Relaxed structures from a DFT study of interstitial Mn in Y2O3 (Ia-3)

They can include metastable forms and reference structures, such as a clean host or a free molecule. Learned potentials proposed many of the starting structures, and made any amorphous part.

A periodic cell (MnO48Y32, charge +4, net moment 3 μB), relaxed in DD-RSH-CAM:
81
Lattice="0 0 -10.6087 0 10.6087 0 10.6087 0 0" pbc="T T T"
Y 7.941 2.333 -10.606
O 3.838 1.36 -9.613
O 6.785 3.937 -9.565
O 9.127 9.264 -9.541
O 1.853 6.831 -9.265
O 6.431 6.821 -9.256
O 6.676 1.035 -9.154
O 9.546 1.522 -9.217
O 1.062 3.854 -9.237
O 3.948 4.198 -9.116
O 9.27 6.324 -9.145
O 3.956 8.776 -9.106
O 1.495 9.293 -8.752
Y 5.349 2.652 -8.313
Y 10.374 7.982 -8.235
Y 2.924 0.257 -7.958
Y 2.369 5.1 -7.955
Y 7.619 5.288 -7.973
Mn 2.647 7.983 -7.955
Y 8.283 0.068 -7.937
Y 5.53 7.984 -7.678
Y 10.554 2.704 -7.597
O 3.796 6.677 -7.169
O 1.346 1.159 -6.794
O 9.226 4.32 -6.755
O 1.34 7.195 -6.806
O 6.632 9.641 -6.765
O 4.232 1.5 -6.674
O 6.358 3.834 -6.691
O 9.472 9.143 -6.655
O 3.431 9.132 -6.649
O 6.774 6.701 -6.369
O 9.118 1.419 -6.345
O 1.457 3.999 -6.297
Y 10.598 0.032 -5.297
Y 5.351 0.12 -5.255
Y 2.63 2.347 -5.261
Y 7.963 3.021 -5.303
Y 5.393 5.283 -5.251
Y 7.926 8.34 -5.254
Y 10.556 5.279 -5.209
Y 2.647 7.705 -5.072
O 6.771 1.417 -4.263
O 3.847 3.953 -4.292
O 9.107 6.719 -4.244
O 1.486 9.283 -4.171
O 4.305 6.792 -3.971
O 1.038 1.511 -3.91
O 9.565 3.858 -3.911
O 6.31 9.182 -3.926
O 3.911 1.085 -3.807
O 6.691 4.291 -3.831
O 1.365 6.397 -3.828
O 9.21 9.592 -3.818
Y 5.299 2.688 -2.993
Y 10.561 8 -2.982
Y 7.608 0.025 -2.66
Y 3.005 5.281 -2.677
Y 2.289 0.076 -2.625
Y 8.296 5.33 -2.639
Y 10.604 2.667 -2.306
Y 5.341 7.965 -2.319
O 9.214 1.064 -1.468
O 1.384 4.272 -1.495
O 6.693 6.372 -1.484
O 3.928 9.568 -1.475
O 6.338 1.496 -1.388
O 4.257 3.845 -1.392
O 9.594 6.783 -1.375
O 0.989 9.173 -1.332
O 3.808 6.682 -1.131
O 6.795 9.245 -1.057
O 1.448 1.403 -1.008
O 9.134 3.939 -1.036
Y 2.646 8.261 -0.229
Y 5.345 0.074 -0.09
Y 10.513 0.071 -0.046
Y 2.665 3.01 -0.041
Y 10.555 5.239 -0.044
Y 5.305 5.325 -0.005
Y 7.977 7.624 -0.048

A periodic cell (MnO48Y32, charge +3, net moment 4 μB), relaxed in DD-RSH-CAM:
81
Lattice="0 0 -10.6087 0 10.6087 0 10.6087 0 0" pbc="T T T"
Y 5.281 10.57 -10.607
O 3.774 1.342 -9.558
O 1.491 6.675 -9.574
O 9.145 9.242 -9.613
O 7.119 3.752 -9.301
O 1.107 3.798 -9.239
O 6.376 6.748 -9.229
O 4.241 9.087 -9.22
O 1.37 9.565 -9.157
O 9.267 1.793 -9.122
O 3.971 4.256 -9.147
O 9.248 6.399 -9.128
O 6.654 1.084 -9.031
Y 5.11 2.578 -8.307
Y 0.043 7.95 -8.321
Mn 7.952 2.623 -7.971
Y 2.335 5.324 -7.974
Y 8.23 10.388 -7.996
Y 2.97 10.546 -7.952
Y 7.69 5.477 -7.928
Y 0.19 2.686 -7.618
Y 5.266 7.918 -7.606
O 9.266 4.187 -6.884
O 1.334 1.008 -6.78
O 6.654 3.459 -6.817
O 3.936 6.306 -6.768
O 6.668 9.47 -6.799
O 4.197 1.464 -6.687
O 1.068 6.786 -6.705
O 9.541 9.121 -6.697
O 8.8 1.511 -6.633
O 1.533 3.919 -6.368
O 3.817 9.197 -6.352
O 6.771 6.625 -6.313
Y 2.646 2.277 -5.277
Y 0.024 5.302 -5.32
Y 2.649 7.588 -5.305
Y 7.947 8.274 -5.276
Y 0.038 10.521 -5.28
Y 5.304 10.586 -5.313
Y 5.266 5.33 -5.231
Y 7.981 2.962 -5.098
O 3.82 3.898 -4.253
O 9.142 6.668 -4.282
O 1.464 9.211 -4.278
O 6.802 1.347 -4.211
O 1.02 1.444 -3.94
O 9.611 3.828 -3.922
O 4.27 6.749 -3.92
O 6.348 9.103 -3.924
O 3.915 1.025 -3.835
O 6.679 4.235 -3.833
O 1.391 6.335 -3.838
O 9.224 9.538 -3.836
Y 5.272 2.617 -3
Y 0.005 7.92 -3.01
Y 2.988 5.287 -2.653
Y 8.32 5.325 -2.662
Y 7.596 10.546 -2.658
Y 2.319 10.586 -2.662
Y 0.036 2.646 -2.319
Y 5.302 7.952 -2.307
O 9.238 1.028 -1.488
O 1.392 4.238 -1.482
O 6.691 6.333 -1.483
O 3.917 9.538 -1.477
O 6.306 1.435 -1.395
O 4.288 3.818 -1.377
O 9.567 6.767 -1.394
O 1.036 9.125 -1.396
O 1.486 1.366 -1.064
O 9.116 3.916 -1.109
O 3.843 6.662 -1.038
O 6.773 9.203 -1.034
Y 7.937 2.304 -0.228
Y 0.039 10.546 -0.082
Y 2.66 2.986 -0.042
Y 0.003 5.286 -0.004
Y 5.269 5.35 -0.038
Y 7.97 7.596 -0.042
Y 2.656 8.286 -0.012

A periodic cell (MnO48Y32, charge +2, net moment 5 μB), relaxed in DD-RSH-CAM:
81
Lattice="0 0 -10.6087 0 10.6087 0 10.6087 0 0" pbc="T T T"
Y 2.627 2.999 -10.6
Y 7.919 7.608 -10.607
O 3.838 1.399 -9.565
O 6.777 3.92 -9.566
O 1.463 6.699 -9.556
O 9.112 9.226 -9.519
O 1.011 3.855 -9.216
O 6.327 6.787 -9.216
O 4.271 9.144 -9.219
O 6.673 1.087 -9.145
O 9.699 1.348 -9.142
O 3.898 4.266 -9.125
O 9.192 6.306 -9.14
O 1.374 9.585 -9.094
Y 5.286 2.703 -8.311
Y 10.563 7.783 -8.328
Mn 0.167 0.011 -7.951
Y 3.163 0.011 -7.95
Y 8.093 0.008 -7.95
Y 2.314 5.314 -7.95
Y 7.557 5.316 -7.95
Y 10.564 2.846 -7.571
Y 5.288 7.927 -7.59
O 1.373 1.044 -6.805
O 9.191 4.321 -6.761
O 3.898 6.365 -6.775
O 9.7 9.283 -6.758
O 6.671 9.544 -6.753
O 4.272 1.483 -6.68
O 6.329 3.841 -6.684
O 1.013 6.775 -6.684
O 9.11 1.404 -6.383
O 1.462 3.93 -6.343
O 6.775 6.709 -6.332
O 3.837 9.23 -6.337
Y 5.286 0 -5.255
Y 2.667 2.328 -5.293
Y 7.92 3.022 -5.291
Y 5.28 5.319 -5.288
Y 10.593 5.328 -5.259
Y 2.628 7.631 -5.297
Y 7.928 8.307 -5.272
Y 10.538 0.074 -5.091
O 6.774 1.387 -4.253
O 3.801 3.929 -4.254
O 9.108 6.71 -4.25
O 1.447 9.265 -4.236
O 1.06 1.53 -3.905
O 9.54 3.83 -3.915
O 4.231 6.803 -3.915
O 6.355 9.114 -3.914
O 3.916 1.062 -3.812
O 6.667 4.271 -3.815
O 1.368 6.369 -3.812
O 9.195 9.563 -3.787
Y 5.29 2.681 -2.993
Y 10.605 7.932 -2.991
Y 2.33 0.009 -2.647
Y 7.558 0.011 -2.647
Y 2.987 5.316 -2.644
Y 8.277 5.313 -2.644
Y 10.602 2.696 -2.3
Y 5.286 7.949 -2.299
O 9.195 1.064 -1.504
O 1.369 4.258 -1.48
O 6.667 6.361 -1.477
O 3.916 9.569 -1.477
O 6.353 1.514 -1.376
O 4.229 3.824 -1.377
O 9.538 6.801 -1.377
O 1.058 9.101 -1.386
O 1.449 1.365 -1.057
O 9.11 3.919 -1.039
O 3.803 6.7 -1.035
O 6.776 9.242 -1.041
Y 10.539 10.557 -0.199
Y 5.288 0.018 -0.034
Y 7.927 2.322 -0.021
Y 5.282 5.307 -0.006
Y 10.596 5.303 -0.034
Y 2.666 8.301 -0.001

A periodic cell (MnO48Y32, charge +1, net moment 4 μB), relaxed in DD-RSH-CAM with forces of up to 0.11 eV/Å left:
81
Lattice="0 0 -10.6087 0 10.6087 0 10.6087 0 0" pbc="T T T"
Y 10.551 0.001 -10.587
Y 7.931 2.26 -10.578
Y 2.649 2.842 -10.57
Y 10.378 5.26 -10.568
Y 7.923 7.634 -10.574
Y 5.314 10.588 -10.572
O 3.83 1.355 -9.514
O 6.809 3.882 -9.51
O 9.103 9.221 -9.522
O 1.575 6.683 -9.407
O 9.533 1.48 -9.197
O 1.051 3.825 -9.213
O 3.866 4.306 -9.196
O 6.365 6.751 -9.203
O 4.256 9.135 -9.195
O 6.67 1.036 -9.085
O 9.215 6.362 -9.072
O 1.361 9.574 -9.112
Y 5.302 2.632 -8.276
Y 10.603 7.961 -8.257
Y 7.601 5.291 -7.905
Y 3.002 10.581 -7.909
Y 8.289 10.588 -7.911
Y 2.3 5.249 -7.806
Y 10.59 2.617 -7.578
Y 5.294 7.934 -7.597
O 1.37 1.008 -6.759
O 9.203 4.216 -6.775
O 6.678 9.532 -6.758
O 4.252 1.46 -6.675
O 6.335 3.803 -6.669
O 3.923 6.324 -6.738
O 1.028 6.766 -6.656
O 9.557 9.102 -6.656
O 9.115 1.352 -6.316
O 1.446 3.871 -6.3
O 6.789 6.668 -6.321
O 3.816 9.2 -6.329
Y 2.631 2.246 -5.297
Y 7.946 2.964 -5.279
Y 5.332 5.288 -5.298
Y 10.559 5.284 -5.296
Y 2.633 7.604 -5.294
Y 7.963 8.286 -5.257
Y 5.3 10.577 -5.28
Y 10.582 10.567 -5.256
O 3.819 3.883 -4.308
O 6.774 1.355 -4.232
O 9.123 6.663 -4.22
O 1.475 9.182 -4.216
O 1.023 1.468 -3.888
O 9.542 3.794 -3.894
O 1.377 6.269 -3.895
O 4.239 6.758 -3.878
O 6.338 9.101 -3.889
O 3.904 1.027 -3.809
O 6.665 4.227 -3.801
O 9.22 9.527 -3.774
Y 5.289 2.614 -2.989
Y 0.059 7.864 -2.9
Y 2.993 5.252 -2.841
Y 8.27 5.298 -2.666
Y 2.269 10.602 -2.655
Y 7.603 10.585 -2.639
Y 10.584 2.63 -2.28
Y 5.298 7.953 -2.27
O 9.201 1.057 -1.467
O 6.679 6.347 -1.487
O 3.895 9.569 -1.459
O 6.323 1.478 -1.353
O 4.199 3.824 -1.388
O 1.426 4.256 -1.369
O 0.984 9.216 -1.367
O 9.459 6.761 -1.337
O 1.449 1.368 -1.03
O 9.074 3.899 -1.039
O 6.768 9.221 -1.022
O 3.931 6.691 -0.887
Mn 2.449 5.633 -0.198
Y 5.436 5.239 -0.009
Y 2.599 8.453 -0.01

A periodic cell (MnO48Y32, net moment 3 μB), relaxed in DD-RSH-CAM with forces of up to 0.15 eV/Å left:
81
Lattice="0 0 -10.6087 0 10.6087 0 10.6087 0 0" pbc="T T T"
Y 7.927 2.391 -10.58
Y 5.268 10.591 -10.563
Y 0.231 0.033 -10.543
O 6.767 3.951 -9.564
O 1.487 6.653 -9.555
O 3.793 1.382 -9.544
O 9.308 9.279 -9.506
O 9.556 1.484 -9.231
O 1.056 3.786 -9.222
O 6.299 6.691 -9.221
O 4.212 9.12 -9.227
O 6.689 1.157 -9.108
O 3.903 4.253 -9.138
O 9.216 6.327 -9.133
O 1.442 9.522 -9.088
Y 5.281 2.672 -8.295
Y 0.024 7.935 -8.3
Y 2.306 5.293 -7.941
Y 7.58 5.296 -7.94
Y 3.003 10.604 -7.935
Y 8.259 10.598 -7.919
Y 5.351 7.992 -7.667
Y 10.592 2.648 -7.602
O 1.377 1.053 -6.802
O 9.217 4.264 -6.781
O 3.917 6.355 -6.802
O 4.236 1.499 -6.687
O 6.336 3.835 -6.692
O 1.044 6.777 -6.68
O 9.55 9.104 -6.708
O 6.677 9.588 -6.738
O 6.781 6.691 -6.368
O 3.808 9.225 -6.357
O 9.117 1.387 -6.338
O 1.467 3.924 -6.339
Y 2.633 2.312 -5.303
Y 7.945 3.019 -5.325
Y 0.001 5.322 -5.283
Y 5.281 5.322 -5.318
Y 2.635 7.607 -5.303
Y 7.952 8.288 -5.331
Y 0.008 10.591 -5.334
Y 5.263 10.605 -5.335
O 6.742 1.411 -4.327
O 3.804 3.927 -4.267
O 1.466 9.223 -4.25
O 9.109 6.695 -4.237
O 6.325 9.121 -3.974
O 1.029 1.473 -3.923
O 9.558 3.802 -3.916
O 4.236 6.788 -3.935
O 9.201 9.606 -3.923
O 3.91 1.052 -3.828
O 6.675 4.258 -3.832
O 1.357 6.366 -3.803
Y 5.29 2.658 -3.006
Y 7.567 0.018 -2.853
Y 10.519 8.021 -2.914
Y 2.974 5.306 -2.674
Y 8.316 5.277 -2.672
Y 2.324 10.585 -2.677
Y 10.599 2.626 -2.299
Y 5.283 7.955 -2.337
O 1.375 4.219 -1.5
O 6.688 6.335 -1.484
O 3.916 9.538 -1.484
O 9.162 0.948 -1.374
O 6.38 1.499 -1.395
O 4.241 3.812 -1.397
O 9.604 6.65 -1.392
O 1.124 9.131 -1.359
O 6.682 9.294 -1.221
O 1.519 1.396 -1.087
O 9.136 3.883 -1.058
O 3.817 6.667 -1.075
Mn 8.172 10.063 -0.249
Y 2.666 3.003 -0.007
Y 0.03 5.264 -0.007
Y 5.266 5.29 -0.003
Y 7.951 7.413 -0.001
Y 2.678 8.258 -0.001

A periodic cell (MnO48Y32, charge -3, net moment 4 μB), relaxed in DD-RSH-CAM:
81
Lattice="0 0 -10.6087 0 10.6087 0 10.6087 0 0" pbc="T T T"
Y 2.562 2.881 -10.485
O 4.051 1.432 -9.699
O 6.774 3.947 -9.58
O 1.512 6.693 -9.605
O 9.069 9.241 -9.589
O 9.411 1.618 -9.29
O 4.323 9.11 -9.287
O 1.268 9.412 -9.345
O 0.987 3.958 -9.241
O 9.214 6.341 -9.161
O 6.345 6.789 -9.238
O 6.695 1.042 -9.147
O 3.905 4.241 -9.114
Y 5.362 2.697 -8.344
Y 10.598 7.949 -8.246
Mn 1.009 0.019 -7.984
Y 3.434 0.031 -7.997
Y 2.306 5.326 -7.976
Y 7.615 5.319 -7.978
Y 8.329 10.605 -7.964
Y 0.004 2.691 -7.703
Y 5.356 7.953 -7.607
O 9.222 4.293 -6.808
O 3.927 6.4 -6.816
O 6.679 9.595 -6.798
O 4.311 1.549 -6.692
O 6.374 3.86 -6.697
O 1.018 6.697 -6.722
O 1.262 1.208 -6.599
O 9.387 8.988 -6.641
O 9.066 1.387 -6.355
O 1.513 3.941 -6.376
O 6.798 6.695 -6.435
O 4.019 9.221 -6.278
Y 2.589 7.734 -5.442
Y 5.374 0.045 -5.289
Y 2.641 2.345 -5.296
Y 7.97 3.014 -5.332
Y 0.024 5.298 -5.321
Y 10.586 10.516 -5.324
Y 5.349 5.415 -5.235
Y 7.88 8.236 -5.221
O 6.823 1.424 -4.251
O 9.222 6.688 -4.309
O 3.823 3.961 -4.249
O 1.48 9.237 -4.21
O 9.548 3.842 -3.952
O 1.056 1.508 -3.918
O 4.163 6.839 -3.948
O 6.321 9.257 -3.907
O 3.931 1.094 -3.844
O 6.679 4.209 -3.821
O 1.381 6.356 -3.841
O 9.211 9.525 -3.788
Y 5.293 2.68 -3
Y 0.02 7.958 -3.014
Y 2.315 0.017 -2.681
Y 7.634 0.024 -2.679
Y 2.982 5.319 -2.668
Y 8.238 5.402 -2.738
Y 5.383 7.888 -2.404
Y 10.603 2.699 -2.348
O 9.221 1.122 -1.54
O 1.371 4.269 -1.495
O 3.951 9.567 -1.528
O 6.365 1.481 -1.429
O 4.255 3.822 -1.386
O 6.676 6.3 -1.396
O 9.544 6.831 -1.418
O 1.073 9.151 -1.435
O 1.482 1.41 -1.155
O 9.104 3.976 -1.089
O 3.825 6.688 -1.086
O 6.84 9.205 -1.113
Y 7.937 2.365 -0.054
Y 2.656 8.311 -0.075
Y 5.383 10.599 -0.089
Y 0.001 0.107 -0.036
Y 5.257 5.305 -0.009
Y 10.606 5.343 -0.044
Y 7.963 7.609 -0.005

A periodic cell (MnO48Y32, charge -1, net moment 4 μB), relaxed in DD-RSH-CAM:
81
Lattice="0 0 -10.6087 0 10.6087 0 10.6087 0 0" pbc="T T T"
Y 7.926 2.318 -10.598
Y 5.354 5.375 -10.594
Y 10.541 5.371 -10.601
Y 7.934 7.63 -10.599
Y 2.642 8.298 -10.607
Y 10.461 10.55 -10.593
Mn 2.548 0.998 -10.505
O 1.466 6.699 -9.561
O 6.785 3.94 -9.528
O 9.052 9.211 -9.504
O 3.953 1.222 -9.335
O 9.486 1.476 -9.224
O 0.954 4.009 -9.193
O 6.375 6.816 -9.195
O 4.232 9.065 -9.208
O 6.685 1.068 -9.117
O 3.942 4.321 -9.09
O 9.196 6.37 -9.122
O 1.342 9.489 -9.065
Y 5.312 2.638 -8.271
Y 10.584 7.959 -8.274
Y 8.272 0.017 -7.928
Y 2.264 5.35 -7.917
Y 7.619 5.302 -7.931
Y 2.96 10.547 -7.826
Y 0.075 2.606 -7.69
Y 5.298 7.955 -7.594
O 9.228 4.249 -6.792
O 3.91 6.356 -6.764
O 6.678 9.554 -6.783
O 1.374 1.012 -6.696
O 6.352 3.81 -6.673
O 1.027 6.793 -6.669
O 9.544 9.129 -6.661
O 4.258 1.485 -6.644
O 9.121 1.39 -6.35
O 1.479 3.915 -6.356
O 6.783 6.672 -6.331
O 3.836 9.198 -6.294
Y 5.314 0.009 -5.29
Y 10.584 0.017 -5.271
Y 2.64 2.299 -5.287
Y 7.945 2.994 -5.292
Y 5.302 5.273 -5.291
Y 10.589 5.278 -5.309
Y 2.64 7.604 -5.285
Y 7.953 8.3 -5.3
O 9.114 6.676 -4.261
O 1.463 9.218 -4.273
O 6.771 1.385 -4.242
O 3.798 3.917 -4.244
O 3.908 1.01 -3.888
O 1.03 1.505 -3.91
O 9.539 3.817 -3.92
O 4.258 6.78 -3.929
O 6.361 9.113 -3.929
O 6.673 4.263 -3.814
O 1.372 6.358 -3.835
O 9.213 9.554 -3.8
Y 10.604 7.962 -3
Y 5.194 2.603 -2.899
Y 2.348 0.001 -2.668
Y 7.594 0.007 -2.656
Y 8.277 5.303 -2.661
Y 3.021 5.36 -2.686
Y 10.556 2.646 -2.304
Y 5.316 7.942 -2.322
O 3.942 9.427 -1.572
O 9.157 1.059 -1.481
O 1.34 4.327 -1.522
O 6.703 6.367 -1.463
O 6.384 1.485 -1.376
O 4.368 4.036 -1.431
O 9.516 6.822 -1.391
O 1.018 9.076 -1.367
O 1.232 1.239 -1.16
O 9.099 3.94 -1.052
O 6.799 9.225 -1.07
O 3.812 6.687 -1.024
Y 5.295 0.001 -0.058
Y 2.672 3.464 -0.033

A periodic cell (MnO48Y32, charge -1, net moment 2 μB), relaxed in DD-RSH-CAM:
81
Lattice="0 0 -10.6087 0 10.6087 0 10.6087 0 0" pbc="T T T"
Mn 2.63 0.936 -10.586
Y 7.939 2.321 -10.597
Y 2.637 3.409 -10.602
Y 5.333 5.372 -10.589
Y 10.546 5.372 -10.606
Y 7.94 7.625 -10.597
Y 2.637 8.331 -10.597
Y 10.525 10.586 -10.562
O 1.459 6.708 -9.559
O 6.78 3.941 -9.536
O 9.072 9.22 -9.516
O 3.986 1.254 -9.381
O 9.487 1.482 -9.215
O 0.95 4.002 -9.192
O 6.37 6.813 -9.195
O 4.257 9.066 -9.203
O 6.704 1.061 -9.115
O 3.932 4.312 -9.078
O 9.193 6.366 -9.121
O 1.334 9.485 -9.044
Y 5.316 2.643 -8.276
Y 10.578 7.952 -8.274
Y 8.278 0.012 -7.93
Y 7.61 5.298 -7.932
Y 2.262 5.356 -7.921
Y 2.948 10.578 -7.871
Y 0.075 2.597 -7.686
Y 5.29 7.956 -7.586
O 9.221 4.253 -6.785
O 3.906 6.354 -6.759
O 6.675 9.555 -6.778
O 1.374 1.012 -6.693
O 4.252 1.495 -6.655
O 6.348 3.815 -6.667
O 1.022 6.787 -6.667
O 9.533 9.12 -6.661
O 1.48 3.918 -6.358
O 9.114 1.385 -6.346
O 6.779 6.671 -6.327
O 3.82 9.212 -6.305
Y 5.304 0.013 -5.299
Y 10.579 0.012 -5.285
Y 2.636 2.305 -5.292
Y 7.941 2.995 -5.294
Y 5.297 5.276 -5.282
Y 10.587 5.274 -5.305
Y 2.637 7.603 -5.295
Y 7.941 8.298 -5.291
O 9.107 6.671 -4.261
O 1.457 9.212 -4.28
O 6.769 1.385 -4.239
O 3.794 3.92 -4.232
O 3.901 1.015 -3.89
O 1.021 1.496 -3.927
O 9.533 3.815 -3.919
O 4.251 6.79 -3.922
O 6.349 9.122 -3.925
O 6.661 4.252 -3.797
O 1.37 6.357 -3.83
O 9.207 9.555 -3.806
Y 10.592 7.959 -3.001
Y 5.202 2.602 -2.903
Y 7.603 0.011 -2.655
Y 8.273 5.304 -2.655
Y 3.012 5.358 -2.67
Y 2.327 10.583 -2.708
Y 10.566 2.647 -2.308
Y 5.307 7.951 -2.314
O 9.178 1.059 -1.47
O 1.339 4.317 -1.512
O 6.688 6.366 -1.463
O 3.941 9.48 -1.546
O 6.395 1.481 -1.372
O 4.321 4.005 -1.397
O 9.513 6.818 -1.39
O 1.015 9.073 -1.382
O 1.286 1.264 -1.193
O 9.1 3.942 -1.053
O 6.811 9.219 -1.069
O 3.811 6.706 -1.03
Y 5.35 10.587 -0.029

A periodic cell (MnO48Y32, charge -2, net moment 3 μB), relaxed in DD-RSH-CAM with forces of up to 0.24 eV/Å left:
81
Lattice="0 0 -10.6087 0 10.6087 0 10.6087 0 0" pbc="T T T"
Y 2.598 2.929 -10.545
O 3.998 1.414 -9.665
O 6.782 3.933 -9.579
O 1.502 6.686 -9.602
O 9.08 9.229 -9.593
O 9.489 1.568 -9.279
O 4.307 9.108 -9.278
O 1.281 9.417 -9.332
O 1.01 3.924 -9.244
O 9.218 6.333 -9.161
O 6.345 6.784 -9.237
O 6.709 1.042 -9.147
O 3.912 4.236 -9.114
Y 5.36 2.686 -8.338
Y 10.582 7.905 -8.282
Mn 0.911 0.018 -7.981
Y 3.364 0.019 -7.989
Y 2.32 5.328 -7.976
Y 7.606 5.313 -7.98
Y 8.34 10.606 -7.962
Y 10.587 2.738 -7.668
Y 5.354 7.956 -7.611
O 9.226 4.301 -6.807
O 3.935 6.402 -6.813
O 6.697 9.589 -6.796
O 4.288 1.549 -6.698
O 6.368 3.864 -6.696
O 1.03 6.721 -6.725
O 9.466 9.045 -6.658
O 1.269 1.223 -6.624
O 9.074 1.403 -6.354
O 1.512 3.951 -6.381
O 6.812 6.705 -6.442
O 3.981 9.236 -6.309
Y 2.608 7.706 -5.409
Y 5.365 0.049 -5.302
Y 2.648 2.352 -5.295
Y 7.956 3.024 -5.325
Y 0.031 5.308 -5.315
Y 10.572 10.573 -5.267
Y 5.364 5.422 -5.232
Y 7.889 8.251 -5.23
O 6.814 1.424 -4.255
O 3.83 3.965 -4.252
O 9.231 6.702 -4.319
O 1.478 9.248 -4.224
O 9.552 3.847 -3.951
O 1.048 1.506 -3.912
O 4.159 6.846 -3.948
O 6.318 9.259 -3.917
O 3.929 1.091 -3.846
O 6.681 4.208 -3.816
O 1.388 6.363 -3.841
O 9.212 9.544 -3.79
Y 5.293 2.678 -3.002
Y 0.019 7.956 -3.021
Y 2.326 0.018 -2.678
Y 7.614 0.025 -2.677
Y 2.989 5.32 -2.672
Y 8.239 5.407 -2.743
Y 5.391 7.886 -2.402
Y 10.598 2.702 -2.339
O 9.223 1.101 -1.538
O 1.376 4.267 -1.5
O 3.949 9.566 -1.526
O 6.364 1.486 -1.416
O 4.239 3.811 -1.378
O 6.681 6.296 -1.395
O 9.549 6.824 -1.419
O 1.067 9.148 -1.439
O 1.477 1.4 -1.13
O 9.108 3.962 -1.082
O 3.83 6.684 -1.086
O 6.831 9.208 -1.105
Y 10.589 0.048 -0.092
Y 2.666 8.305 -0.072
Y 5.368 10.597 -0.077
Y 7.953 2.345 -0.037
Y 5.268 5.302 -0.007
Y 10.606 5.328 -0.05
Y 7.954 7.601 -0.012

A periodic cell (MnO48Y32, charge -2, net moment 1 μB), relaxed in DD-RSH-CAM:
81
Lattice="0 0 -10.6087 0 10.6087 0 10.6087 0 0" pbc="T T T"
Y 7.941 2.316 -10.598
Y 5.33 5.356 -10.576
Y 7.943 7.623 -10.587
Y 10.586 0.006 -10.528
Y 2.567 3.49 -10.529
O 1.475 6.691 -9.576
O 6.77 3.923 -9.524
O 9.088 9.226 -9.51
O 4.048 1.23 -9.444
O 9.48 1.478 -9.213
O 0.882 4.066 -9.151
O 6.351 6.82 -9.195
O 4.254 9.064 -9.226
O 6.717 1.043 -9.096
O 9.181 6.372 -9.126
O 3.919 4.319 -9.047
O 1.335 9.432 -9.026
Y 5.319 2.649 -8.27
Y 10.563 7.945 -8.259
Y 2.916 0.006 -7.922
Y 7.609 5.295 -7.932
Y 2.262 5.372 -7.89
Y 8.285 10.596 -7.913
Y 0.098 2.583 -7.707
Y 5.281 7.963 -7.587
O 9.223 4.249 -6.791
O 6.658 9.555 -6.769
O 1.369 0.994 -6.679
O 4.232 1.514 -6.676
O 6.359 3.825 -6.657
O 3.912 6.378 -6.741
O 1.029 6.783 -6.666
O 9.523 9.101 -6.648
O 1.497 3.91 -6.356
O 6.789 6.682 -6.405
O 9.112 1.375 -6.347
O 3.799 9.232 -6.317
Y 5.292 0.03 -5.313
Y 10.555 -0.001 -5.293
Y 2.636 2.313 -5.291
Y 7.949 2.988 -5.303
Y 10.596 5.263 -5.307
Y 2.632 7.61 -5.299
Y 5.376 5.362 -5.203
Y 7.867 8.241 -5.211
O 6.775 1.39 -4.253
O 9.208 6.678 -4.309
O 1.434 9.204 -4.286
O 3.807 3.932 -4.216
O 3.893 1.038 -3.868
O 1.006 1.496 -3.941
O 9.529 3.823 -3.923
O 4.171 6.809 -3.908
O 6.293 9.232 -3.916
O 6.665 4.162 -3.775
O 1.37 6.343 -3.823
O 9.191 9.547 -3.79
Y 10.591 7.95 -3.007
Y 5.227 2.626 -2.918
Y 7.599 0.02 -2.661
Y 3 5.347 -2.666
Y 8.209 5.386 -2.725
Y 2.329 10.532 -2.749
Y 5.386 7.885 -2.373
Y 10.548 2.66 -2.318
O 3.967 9.465 -1.559
O 9.193 1.08 -1.468
O 1.314 4.324 -1.497
O 6.37 1.458 -1.359
O 4.299 3.971 -1.38
O 6.698 6.319 -1.362
O 9.499 6.834 -1.406
O 1.051 9.067 -1.382
O 1.341 1.234 -1.26
O 9.079 3.947 -1.051
O 6.843 9.197 -1.085
O 3.816 6.678 -1.025
Mn 2.698 1.026 -0.048
Y 10.501 5.38 -0.009
Y 2.651 8.294 -0.005
Y 5.402 10.515 -0.009

A periodic cell (MnO48Y32, net moment 5 μB), relaxed in DD-RSH-CAM with forces of up to 0.14 eV/Å left:
81
Lattice="0 0 -10.6087 0 10.6087 0 10.6087 0 0" pbc="T T T"
Y 7.918 2.343 -10.567
Y 2.666 3.013 -10.608
Y 0.308 0.08 -10.491
Y 7.894 7.427 -10.539
Y 5.339 10.58 -10.526
O 6.764 3.931 -9.56
O 1.482 6.658 -9.56
O 9.298 9.197 -9.624
O 3.79 1.374 -9.549
O 9.584 1.457 -9.237
O 1.04 3.79 -9.222
O 6.282 6.651 -9.212
O 4.211 9.12 -9.223
O 3.887 4.26 -9.138
O 9.203 6.307 -9.115
O 1.445 9.524 -9.071
O 6.636 1.194 -9.016
Y 5.256 2.684 -8.269
Y 0.012 7.924 -8.312
Y 8.221 10.57 -7.983
Y 2.295 5.297 -7.94
Y 7.571 5.281 -7.931
Y 3.013 10.607 -7.932
Y 5.363 7.999 -7.668
Y 10.583 2.65 -7.591
O 1.367 1.053 -6.807
O 9.208 4.262 -6.772
O 3.908 6.352 -6.792
O 4.209 1.503 -6.675
O 6.327 3.841 -6.675
O 1.036 6.781 -6.681
O 9.543 9.112 -6.735
O 6.67 9.6 -6.713
O 6.777 6.693 -6.358
O 3.807 9.224 -6.359
O 9.104 1.389 -6.343
O 1.457 3.926 -6.337
Y 5.241 0.005 -5.347
Y 2.618 2.315 -5.297
Y 7.946 3.025 -5.323
Y 5.279 5.326 -5.312
Y 10.597 5.323 -5.282
Y 2.636 7.609 -5.307
Y 7.949 8.296 -5.344
Y 10.6 10.605 -5.343
O 6.717 1.427 -4.343
O 3.794 3.934 -4.26
O 9.108 6.701 -4.235
O 1.459 9.225 -4.25
O 6.308 9.141 -3.965
O 1.03 1.471 -3.925
O 9.557 3.812 -3.913
O 4.236 6.794 -3.925
O 9.185 9.6 -3.912
O 3.906 1.06 -3.823
O 6.672 4.267 -3.822
O 1.351 6.378 -3.797
Y 5.277 2.67 -3.009
Y 7.525 0.046 -2.91
Y 10.544 8.009 -2.934
Y 2.967 5.311 -2.666
Y 8.308 5.287 -2.653
Y 2.332 10.588 -2.673
Y 10.604 2.634 -2.307
Y 5.298 7.94 -2.326
O 9.222 0.962 -1.454
O 1.369 4.234 -1.497
O 6.673 6.316 -1.464
O 3.964 9.537 -1.478
O 6.38 1.469 -1.413
O 4.231 3.808 -1.398
O 9.57 6.702 -1.37
O 1.129 9.15 -1.347
O 6.814 9.197 -1.183
O 1.544 1.404 -1.082
O 3.817 6.666 -1.069
O 9.126 3.877 -1.048
Mn 8.377 10.072 -0.458
Y 0.009 5.271 -0.005
Y 5.267 5.266 -0.007
Y 2.694 8.262 -0.002
